Computed values

Ag3NbS4 (space group P-43m); AM05+U; bulk modulus: 28 GPa
trigonal In2NAs (space group P3m1, #156), keeping the In2NP lattice; PBEsol; lowest optical phonon at the zone centre (negative if imaginary): 34.93 cm⁻¹
tetragonal lead titanium tantalum oxide (Pb2TiTaO6) (space group P4/mmm, #123), uniaxial [110] strain of +1.6%; LDA; density of states within about 0.2 eV of the Fermi level: 0.269 states/eV per atom; energy relative to the unstrained cell: 1.488 meV/atom; uniaxial stress, positive in tension: 2.734 GPa
trigonal cadmium zinc sulfide (CdZn3S4) (space group P3m1, #156), uniaxial [1-100] strain of +2.4%; PBE; theoretical smallest direct gap: 1.593 eV; vs measured: Cd0.25Zn0.75S (alloy, P63mc): band gap 3.2 eV (film, optical absorption)
rhombohedral AgBiSeTe (space group R3m, #160), (11-20) plane strained biaxially by +2.4%; PBE (remark: doubtful: the k-points may have missed a band edge, or a crossing of bands); mean electron mass: 0.38 m_e
wurtzite AlN (space group P63mc), -4.5% uniaxial strain along [11-20], other dimensions held; PBE+D3(BJ); theoretical band gap: 4.35 eV; vs measured: unstrained AlN (adamantine, P63mc): band gap 6.2 eV (300 K)
cubic potassium silver iron fluoride (K2AgFeF6) (space group Fm-3m, #225), under uniaxial strain of +2% in the [111] direction, other dimensions fixed; PBE (remark: not the ground state); mean distance to the nearest neighbour: 2.241 Å; shortest distance from Ag to its first shell of neighbours: 2.422 Å; longest distance from Ag to its first shell of neighbours: 2.422 Å
hexagonal AlBNSb (space group P-6m2, #187), keeping the AlBNAs lattice; PBE+D3(BJ); mean distance to the nearest neighbour: 1.880 Å; mean distance from the Sb site to its 3 nearest neighbours: 1.880 Å